Simulation summary

PBEsol gives the magnesium aluminum boride MgAl2B4 (space group Immm) a cell volume per atom of 9.6 Å3/atom.
PBEsol gives the yttrium nickel telluride Y2NiTe6 (space group Amm2) (wavelength: 633, thickness: 10) a lowest plasma energy ħω_p over all polarisations of 0.70 eV, an optical reflectance for 633 nm light of 53 %, a −ε_1/ε_2 at 633 nm of 0.00, a CIELAB lightness of 78, an a* of -1 and a CIELAB b* of 6.
r²SCAN predicts that the Th-Pd-Ga compound ThPdGa2 (space group Cmcm) has a calculated density of 10.11 g/cm3, a decomposition energy ΔE_d (compound minus competing phases) of 29 meV/atom, an E_coh per atom of 4.70 eV per atom and an electronic DOS g(E_F) of 0.24 per eV per atom.
r2SCAN+rVV10 gives the cesium palladium hydride CsPdH4 (space group P4/mmm) a current spin polarisation (positive for majority spin) of 0.0 %, a Fermi velocity of 12.58 10⁵ m/s, a minimum directional plasma frequency of 1.10 eV, a ρλ figure of merit of 26.7 10⁻¹⁶ Ω m², a ρ × λ (best axis) of 18.4 10⁻¹⁶ Ω m² and a worst-axis ρλ product of 295.3 10⁻¹⁶ Ω m².
HSE06 predicts that the cesium silver oxide CsAgO (space group I4/mmm) has a theoretical direct band gap of 2.76 eV.
r2SCAN+rVV10 gives LiAcSb2Se (space group Cm) a calculated density of 6.85 g/cm3, a decomposition energy ΔE_d (compound minus competing phases) of 36 meV/atom, an E_coh per atom of 3.99 eV per atom and an electronic DOS g(E_F) of 0.20 per eV per atom.
r²SCAN gives Bi2HgSe2Cl4 (space group C2/m) an electronic dielectric constant of 6.25, a lowest optical phonon frequency ω_opt(Γ) of 20 1/cm, a top of the phonon spectrum at Γ with the LO–TO correction applied of 254 1/cm and an average polar-mode frequency ⟨ω⟩ of 23 1/cm.
r²SCAN gives Ca3Zn2As2H4 (space group I4/mmm) an E_f of -0.72 eV per atom.
r2SCAN+rVV10 predicts that Ti4CNF4 (space group P2/m) has a photon-energy span of the optically clear window above the lowest-lying plasmon mode of 0.00 eV, a width of the spectral range with hyperbolic behavior of 1.35 eV, a chroma C* of 4, a CIELAB lightness of 77, an a* of 0.00 and a CIELAB b* of 4.
r²SCAN predicts that ZrRh6Si4 (space group P-6m2) has a calculated density of 8.81 g/cm3, an E_coh per atom of 6.15 eV per atom and an electronic DOS g(E_F) of 0.338 per eV per atom.
r2SCAN+rVV10 with independent particles and HSE06's gap, at 589 nm gives Sr3(BO3)2 (space group R-3c) a birefringence at 589 nm (if below the direct band gap) of 0.088 and a refractive index n at 589 nm (below the direct band gap) of 1.72.
phonons alone in r2SCAN, at 300 K gives the Yb-Cd-Pb compound YbCdPb (space group P63mc) a r2SCAN electron mean free path at 300 K of 14.8 nm.
r²SCAN predicts that the silver copper sulfide Ag3CuS2 (space group Pmmn) has a cell volume per atom of 20.2 Å3/atom. As measured, Ag3CuS2 (I41/amd) has a volume of 18.41 Å³/atom (diffraction).
HSE06 gives In2O2(CO3) (space group P1) an E_f of -1.49 eV per atom.
anisotropic Eliashberg theory in PBEsol predicts that the calcium rhodium germanide CaRh2Ge2 (space group I4/mmm) has a T_c (aniso. Eliashberg) of 0.0 K.
r²SCAN predicts that the terbium scandium sulfide TbScS2 (space group R-3m) (remark: 4f moments left out) has a net magnetization of 0.00 μB per atom.
r2SCAN, for the best-conducting or the mean polarisation gives BaAg2Sn2 (space group I4/mmm) a first plasmon energy E_p (best-conducting or mean polarisation) of 11.19 eV.
r2SCAN+D4 predicts that ordered W0.4Mo0.6Se0.4S1.6 (space group P3m1) has an electron density-of-states effective mass of 1.55 m_e, a minimum interband spacing to the next-higher band over near-edge electron states of 0.02 eV, a smallest principal value of the conduction-band effective mass tensor of 0.45 m_e, a vertical energy gap from the conduction band edge to the next band up of 0.02 eV, a hole density-of-states effective mass of 1.36 m_e and a minimum splitting between the top two valence bands near the VBM of 0.03 eV.
r²SCAN predicts that BaCuSn2 (space group Cmcm) has a width of the spectral range with hyperbolic behavior of 0.00 eV, a chroma C* of 4, a CIELAB lightness of 74, an a* of 0.00, a CIELAB b* of 4 and a lowest plasma energy ħω_p over all polarisations of 2.70 eV.
r²SCAN gives the Th-Ir-Au compound ThIrAu (space group I4/mmm) an E_f of -0.89 eV per atom.
r2SCAN+rVV10 predicts that the potassium palladium phosphide K2PdP2 (space group Cmcm) has a lowest optical phonon frequency ω_opt(Γ) of 66 1/cm and a top of the phonon spectrum at Γ with the LO–TO correction applied of 503 1/cm.
r²SCAN gives LiBi(CO3)2 (space group Pmn21) a theoretical E_g of 3.47 eV.
r²SCAN gives the potassium lithium zinc selenide KLiZnSe2 (space group I-4m2) (remark: without LO-TO splitting) a highest optical phonon frequency at Γ of 383 1/cm.
r2SCAN+rVV10 gives tin(II) fluoride (space group P4/nmm) an E_f of -2.38 eV per atom. Experimentally, SnF2 (C2/c) has a formation enthalpy of -648.5 kJ/mol (298.15 K).
r²SCAN predicts that BaCu2Ga (space group P63/mmc) has a theoretical E_g of 0.00 eV.
HSE06 predicts that the thallium aluminum oxide TlAlO2 (space group I-42d) has a theoretical direct band gap of 3.71 eV, a calculated density of 7.15 g/cm3 and a decomposition energy ΔE_d (compound minus competing phases) of 15 meV/atom.
r²SCAN gives SrPd5 (space group P6/mmm) a ρ_el-ph (T = 300 K, lowest-resistivity direction) of 17.36 μΩ-cm, a ratio of the largest to the smallest principal resistivity of 1.31, a r2SCAN electron-phonon resistivity at 77 K in the Ziman approximation of 4.14 μΩ-cm, a temperature coefficient of resistivity (TCR) due to electron-phonon scattering at 300 K, calculated with r2SCAN of 0.35 % per K, a τ_Drude (300 K, r2SCAN) of 10.9 fs and an unscreened plasma frequency ω_p from the r²SCAN functional of 4.67 eV.
a learned potential, on a structure that the potential relaxed and DFT didn't gives the lead bismuth oxide Pb3Bi2O3 (space group C2/m) a mean atomic volume of the structure optimised with a machine-learned potential and not with DFT of 24.59 Å3/atom, a MLFF formation energy E_form of the MLFF-optimised structure without DFT re-optimisation of -0.782 eV per atom and an energy relative to competing phases from a machine-learning potential, on a geometry optimized with the potential but not with DFT of 66 meV/atom.
HSE06 with spin-orbit coupling predicts that the potassium bismuth oxide KBiO2 (space group C2/c) has a HSE06 lowest direct band gap minus fundamental band gap, both including spin–orbit coupling of 0.00 eV.
HSE06 gives Cs2SbF7 (space group Fm-3m) a theoretical direct band gap of 2.48 eV.
r2SCAN+D4 gives Ti(SCN)2Cl2 (space group P2/c) a net magnetization of 0.00 μB per atom.
r2SCAN+rVV10 predicts that Pt3C2O2 (space group P-31m) has a calculated density of 10.01 g/cm3, a decomposition energy ΔE_d (compound minus competing phases) of 311 meV/atom, an E_coh per atom of 5.92 eV per atom and an electronic DOS g(E_F) of 0.27 per eV per atom.